First-principles data

| Compound | Space group | System | observed | Theory | Remark | Result |
|---|---|---|---|---|---|---|
| FrNa₂AsSe₄ | I4̄2m | with the lattice vectors of FrNa₂AsS₄ | - | r²SCAN+D3(BJ) | without LO-TO splitting | highest phonon wavenumber at q = 0 (without LO–TO splitting) 311 cm^-1 |
| RbAgGaF₅ | Pmmm | with the lattice vectors of RbKGaF₅ | - | PBEsol | - | frequency of the lowest Γ-point optical mode (negative values denote imaginary frequencies) -74.01 cm^-1; ε∞ (isotropic average) 2.264; n_avg (long-wavelength limit, mean over directions) 1.505 |
| ordered Ti₀.₂₅Hf₀.₇₅S₁.₂₅Se₀.₇₅ | P3m1 | - | - | PBEsol+DMFT | - | max. long-lived d moment (PM state) 0.064 μ_B; maximum equal-time d-shell moment 1.429 μ_B |
| K₂CuIrH₆ | P3̄m1 | - | - | vdW-DF-cx | doubtful | harmonic mean of the directional hole effective masses 2.040 m0 |
| ScYAl₂N₄ | P2/m | - | - | HSE06 | - | theoretical E_gap 1.75 eV |
| LiZnAs | P63mc | - | - | PET-OMAD-S (machine-learned potential) | - | cell volume per atom 16.3 Å³/atom |
| Ti₂Se₃ | R3̄c | +1% equibiaxial strain in (0001) | - | HSE06 | doubtful | theoretical min. direct gap 1.009 eV |
| TiCuGe | P6̄2m | with the lattice vectors of TiPdGe | - | LDA | - | density of states N(E) averaged over approximately EF ± 0.2 eV 1.011 states/eV per atom |
| wurtzite aluminum arsenide | - | - | - | vdW-DF3-opt1 | - | energy relative to zinc blende 7.17 meV per atom |
| strontium thioaluminate | I422 | - | - | PBEsol | doubtful | harmonic mean of the directional hole effective masses 1.332 m0 |
| cadmoselite (cadmium selenide) | - | uniaxial [11̄00] strain of +2% | unstrained CdSe (P63mc): volume = 28.05 Å³/atom (diffraction) | BEEF-vdW | - | cell volume per atom 30.8 Å³/atom |
| Zn₄Mg₂Se₄TeS | Cm | - | - | HSE06 | - | theoretical E_gap 1.84 eV |
| FeGe2 | I4/mcm | at 9 GPa | - | r²SCAN | - | magnetic moment per atom 0.47 Bohr magnetons per atom |
| B₄PAs₂Sb | Pmm2 | - | - | GFN1-xTB (tight binding) | - | bulk elastic modulus 149 GPa |
| Cs₄TlF₅ | I4 | - | - | PBEsol | - | theoretical E_gap 4.64 eV |
| Ba₂ZnF₆ | P3̄m1 | uniaxial [0001] strain of +1.5% | - | N12 | - | theoretical E_gap 6.45 eV |
| WHfO₄ | Imm2 | with the lattice vectors of WTiO₄ | - | r²SCAN | - | frequency of the lowest Γ-point optical mode (negative values denote imaginary frequencies) -114.6 cm^-1 |
| MnCr₃Al₂B₄ | Cm | - | - | r²SCAN | - | isotropic aggregate VP 9.623 km s⁻¹; S-wave velocity of the polycrystalline material 6.003 km s⁻¹; Debye temperature ΘD from the average sound velocity 940.5 K |
| ZrFeRhGa | F-43m | - | - | PBEsol+DMFT | - | theoretical E_gap 0.00 eV |
| HfSnS₂Se₂ | Cm | - | - | rVV10 | - | heat of formation -0.89 eV/atom |
| Li₃Tl | Fm3̄m | +1% equibiaxial strain in (111) | unstrained Li3Tl (Fm-3m): volume = 18.55 Å³/atom (diffraction) | MS1 | - | cell volume per atom 18.1 Å³/atom |
| Ta₃CuAl₂ | P2/m | - | - | r²SCAN | - | heat of formation -0.15 eV/atom |
| La2Mn2O3Te2 | I4/mmm | - | - | LDA+U | - | maximum local spin moment 4.448 μ_B |
| InAl2P3 | I-4m2 | +2% biaxial strain in the (001) plane | - | r²SCAN | - | cell volume per atom 22.5 Å³/atom |